Simulation summary

HSE run on Cs5As3O10 (C2/c) finished: calculated band gap = 5.32 eV
GW (G0W0 from r2SCAN) run on Tl2TiO5 (Pnma), start: r²SCAN finished: calculated band gap = 1.78 eV
HSE run on V3Ca5O13 (P-6) finished: calculated band gap = 4.01 eV
HSE run on Sn3Pt2Zr (P-4m2) finished: calculated band gap = 0.00 eV
HSE run on ZnCuGeO4 (C2221) finished: calculated band gap = 3.22 eV
DD-r2SCANH with spin-orbit coupling run on SnPtZr (F-43m) finished: calculated band gap = 1.24 eV
HSE run on antimony arsenide (P213) finished: calculated band gap = 0.84 eV [observed: SbAs (R3m): band gap = 0 eV (metallic, no gap)]
HSE run on B2CS (I-42d) finished: calculated band gap = 2.21 eV
r2SCAN+rVV10 run on thallium bismuth telluride (R-3m) finished: calculated band gap = 0.56 eV
r2SCAN+rVV10 run on rhenium triiodide (Pmmn) finished: calculated band gap = 0.18 eV
r2SCAN+U run on Co2Ge3SbO12 (Cmm2) finished: calculated band gap = 0.44 eV
HSE run on AlInP2 (Pna21) finished: calculated band gap = 2.51 eV [observed: Al0.5In0.5P (alloy, F-43m): smallest direct gap = 2.61 eV (film, 6e+17 carriers per cm³, p-type cladding layer in laser structure, photoreflectance)]
r²SCAN run on Hg8Mg9Br18 (P-31m) finished: calculated band gap = 1.16 eV
HSE run on Y2GeWO8 (I-4m2) finished: calculated band gap = 4.29 eV
HSE run on Li7Na2Sb3 (P-3m1) finished: calculated band gap = 1.21 eV
HSE run on Mg10ZnO11HF (R-3m) finished: calculated band gap = 5.11 eV